crystal	space group	system	method	remark	result	measured
WMo	Cmmm, orthorhombic	(100) surface plane, 7.9 Å thick	PBEsol	-	N(E) within ~0.2 eV of EF 1.297 states/eV per atom	-
VW2Si6	Fmmm, orthorhombic	(001) surface plane, 6.8 Å thick	WC	-	workfunction 4.4 eV	-
HfPtSi	Pnma, orthorhombic	-	r²SCAN	doubtful: it includes the strain energy of another functional's geometry	ΔHf -1.2 eV/atom	-
HgSO4 (mercury(II) sulfate)	Pmn21, orthorhombic	sheet, 1 layer thick	r2SCAN+rVV10	-	computed band-gap energy 2.8 eV	bulk HgSO4 (Pmn21): band gap 4.13 eV (298 K, UV-Vis-NIR transmittance)
dolomite-type SrB2SnO6	-	In_Sn defect, on 1 of 4 sublattice sites	PET-OMat-S (machine-learned potential)	-	ΔE_sub 1.5 eV	-
fcc yttrium	-	-	PET-MAD-S 1.6 (machine-learned potential)	-	G_VRH 17.52 GPa; modulus of elasticity (Hill average) 45.10 GPa; elastic modulus C11 50.49 GPa; elastic modulus C12 27.79 GPa; elastic modulus C44 23.43 GPa; Hill-averaged Poisson ratio 0.287	Y (P63/mmc): shear modulus 25.6 GPa (298 K), Poisson's ratio 0.24 (polycrystal, 298 K); Y (hcp, P63/mmc): Young's modulus 64.8 GPa
half-Heusler MgCuSn	-	(110) surface plane, 8.7 Å thick	PBEsol	doubtful	N(E) within ~0.2 eV of EF 0.551 states/eV per atom	-
Bi4S3Te3	Cm, monoclinic	sheet, 1 layer thick	r2SCAN+rVV10	doubtful	E_vac − E_VBM 5.6 eV	-
Mg6Zn2Te7Se	Imm2	-	optB88-vdW	doubtful: it includes the strain energy of another functional's geometry	mixing energy relative to Mg3ZnTe4 and Mg3ZnSe4 in the Cmmm structure 1.511 meV/atom	-
Na3Li3Bi2	P-6m2, hexagonal	(11-20) surface plane, 13.0 Å thick	PBE	-	electron affinity 3.4 eV	-
CuAlTe2 (copper aluminium ditelluride)	R-3m, rhombohedral	(11-20) surface plane, 4.0 Å thick	PBEsol	-	E_surf 0.2 J/m²	-
B-type scandium sesquioxide	C2/m, monoclinic	V_Sc^{0} defect (site 3 of 3), 45-atom supercell, Sc-rich conditions	PBE	-	defect formation energy 12.4 eV	-
ε-Cu3Sn	Pmmn, orthorhombic	(100) surface plane, 8.5 Å thick	r²SCAN	-	N(E) within ~0.2 eV of EF 0.256 states/eV per atom	-
Li2CdGeSe4	I-42m, tetragonal	In_Cd defect, on 1 of 5 sublattice sites	r²SCAN	-	unit-cell parameter a 5.828 Å; lattice parameter c 11.65 Å; average bond length at the dopant site (4 nearest neighbors) 2.645 Å; relative change in volume per atom 0.871 %	-
Hf2GeSiO8	I-4, tetragonal	Zr_Hf defect (site 2 of 2), on 1 of 4 sublattice sites	revPBE	-	computed largest eigenvalue gap in the neighborhood of the Fermi level 3.985 eV; computed HOMO-LUMO energy gap ΔEHL 3.985 eV	-
Hg6SSe2Te3	P3m1, trigonal	S_Se^{0} defect (site 2 of 2), supercell size: 36 atoms	r²SCAN	-	average outward displacement of the defect's nearest neighbors -0.086 Å; largest displacement of a host atom 0.110 Å	-